Computed values

* Na2Li3F5 in I4/mmm, under biaxial strain of +1.5% in the (001) plane: GGA-PBEsol volume per atom 10 Å³/atom
* InGa3O6 in Cm: GGA-PBE volume per atom 12 Å³/atom
* Ga4Se3S in P3m1, under uniaxial strain of +1% in the [1-100] direction: PET-OMat-S+D3(BJ) (machine-learned potential) volume per atom 24 Å³/atom
* Hf2ZrTiS8 in P2/m, +3% uniaxial strain along [010]: PBE+D3(BJ) volume per atom 21 Å³/atom
* Ba4Mg2In2Si3Ge in Fmm2: r²SCAN volume per atom 31 Å³/atom
* Pd3Sn in P-6m2, +2.4% biaxial strain in the (0001) plane: GGA-PBE volume per atom 18 Å³/atom [experimental value: unstrained Pd3Sn (Pm-3m): volume = 15.71 Å³/atom (diffraction)]
* In3PAs2 in P3m1, under uniaxial strain of -2% in the [0001] direction: PET-OMat-S (machine-learned potential) volume per atom 28 Å³/atom
* HfNb2N3 in I4/mmm, under biaxial strain of +1% in the (110) plane: r²SCAN volume per atom 11 Å³/atom
* CoAl3 in P4/mmm: GGA-PBE volume per atom 14 Å³/atom
* Zr2PtNiSi4 in Pm, -1% biaxial strain in the (001) plane: GGA-PBE volume per atom 15 Å³/atom
* Nb3Mo3C4 in P4mm, +1.6% biaxial strain in the (001) plane: GGA-PBEsol volume per atom 12 Å³/atom
* PdGeO2 in R-3m: MACE-MPA-0 (machine-learned potential) volume per atom 12 Å³/atom